Computed values

| Formula | Symmetry | Functional | Result | measured |
|---|---|---|---|---|
| Bi2TaO5F | Pca21 | hybrid DFT (HSE06) | theoretical smallest valence-to-conduction band separation at the same k-point 3.96 eV; theoretical E_g^SOC 3.37 eV | - |
| beta-lead monoxide | - | DFT (r2SCAN) | theoretical smallest valence-to-conduction band separation at the same k-point 2.91 eV | PbO (P4/nmm): smallest direct gap 2.84 eV (300 K, optical absorption) |
| delafossite copper gallium oxide | - | hybrid DFT (HSE06) | theoretical smallest valence-to-conduction band separation at the same k-point 3.88 eV | CuGaO2 (Pna21): band gap 1.47 eV (powder, diffuse reflectance absorption edge) |
| Sr5Ca3Si4 | Pm | hybrid DFT (HSE06) | theoretical smallest valence-to-conduction band separation at the same k-point 0.83 eV | - |